Calculated properties

compound, space group, system, theory, remark, ω_max(Γ) [cm-1], observed
RbNaH2Cl4, I422, -, PBEsol+D3(BJ), without LO-TO splitting, 1251, -
CaCuIn₂, "Cmcm, No. 63", pressurized to 2 GPa, DFT (PBEsol), without LO-TO splitting, 199, -
TaS₂, "R3̄m, No. 166", uniaxially strained by -0.8% along [11̄00], r2SCAN+D3(BJ), without LO-TO splitting, 385, "unstrained TaS2 (2H, P63/mmc): highest zone-centre phonon 400 cm⁻¹ (Raman spectroscopy)"
Ni3In, Pm-3m, +2.4% uniaxial strain along [001], DFT (PBEsol), without LO-TO splitting, 257, -
In2CdF4, I4/mmm, "+3.6% biaxial strain in the (001) plane, other dimensions held", r2SCAN+rVV10, without LO-TO splitting, 357, -
MnRh₂Al₃, "P4/mmm, No. 123", +0.75% (001) biaxial strain, DFT (PBEsol), without LO-TO splitting, 405, -
CaF2-type PtAl₂, -, uniaxially strained by -1.2% along [001], DFT (PBEsol), without LO-TO splitting, 309, -
In₂CoNiSb₂, "R3m, No. 160", "(101̄0)-plane biaxial strain: +1%, cell clamped out of plane", DFT (PBEsol), without LO-TO splitting, 187, -
Cd₃ZnSeTe₃, "Cm, No. 8", -, Stillinger-Weber (force field), without LO-TO splitting, 283, -
BaCaN₄, "C2, No. 5", -3% (001) biaxial strain, WC, without LO-TO splitting, 1551, -
HfZr₃O₈, "I4̄2m, No. 121", -, DFT (PBEsol), without LO-TO splitting, 691, -
KCu₃O₂, "P3̄m1, No. 164", -, DFT (PBEsol), without LO-TO splitting, 632, -
HfWB₂, "Amm2, No. 38", -, PET-OMAD-S (machine-learned potential), without LO-TO splitting, 623, -
γ-GeTe, Pnma, "+3% biaxial strain in the (001) plane, other dimensions held", r2SCAN+rVV10, without LO-TO splitting, 169, "unstrained GeTe (rhombohedral ferroelectric, R3m): highest zone-centre phonon 127 cm⁻¹ (Raman scattering)"
La₂NiCu, "Amm2, No. 38", -, r2SCAN meta-GGA, without LO-TO splitting, 141, -
Sb₄AlNAs₄, "I4̄, No. 82", uniaxially strained by +0.5% along [110], r2SCAN meta-GGA, without LO-TO splitting, 390, -
Hg₇Cu, "Fmmm, No. 69", with the lattice vectors of Ag₇Cu, r2SCAN meta-GGA, without LO-TO splitting, 177, -
CaMnBr₅Cl, "P1, No. 1", -, r2SCAN+rVV10, without LO-TO splitting, 315, -
In₃Al₂P₅, "I4̄m2, No. 119", +2% (001) biaxial strain, r2SCAN meta-GGA, without LO-TO splitting, 415, -
WMoRhAg, Pmmm, -, r2SCAN meta-GGA, without LO-TO splitting, 224, -
CaSiF₆, "R3̄, No. 148", -, DFT (PBEsol), without LO-TO splitting, 695, -
L10 AuCu, -, -, HSEsol, without LO-TO splitting, 200, -
1T-NbSe₂, -, -, vdW-DF-cx, without LO-TO splitting, 308, -
TaNi, "P4/nmm, No. 129", +1.5% (001) biaxial strain, EAM (force field), without LO-TO splitting, 225, -
WSTe, R3m, +1% biaxial strain in the (0001) plane, r2SCAN+D3(BJ), without LO-TO splitting, 401, -
InAu2Sb, Pm, "+1.5% uniaxial strain along [010], other dimensions held", r2SCAN meta-GGA, without LO-TO splitting, 139, -
LuInSe₂, "Cm, No. 8", -, r2SCAN meta-GGA, without LO-TO splitting, 168, -
CuGaSeTe, I212121, "+2.4% biaxial strain in the (100) plane, other dimensions held", PET-OMat-S+D3(BJ) (machine-learned potential), without LO-TO splitting, 208, -
Li₆YLuAs₄, "C2/m, No. 12", +1% (100) biaxial strain, HSE06 hybrid DFT, without LO-TO splitting, 456, -
Al3P2Sb, Cm, -, r2SCAN meta-GGA, without LO-TO splitting, 434, -
SrSiF₆, "R3̄, No. 148", with the lattice vectors of CaSiF₆, DFT (PBEsol), without LO-TO splitting, 696, -
MgZn₃Se₃Te, "Amm2, No. 38", "(001)-plane biaxial strain: +3%, cell clamped out of plane", r2SCAN meta-GGA, without LO-TO splitting, 258, -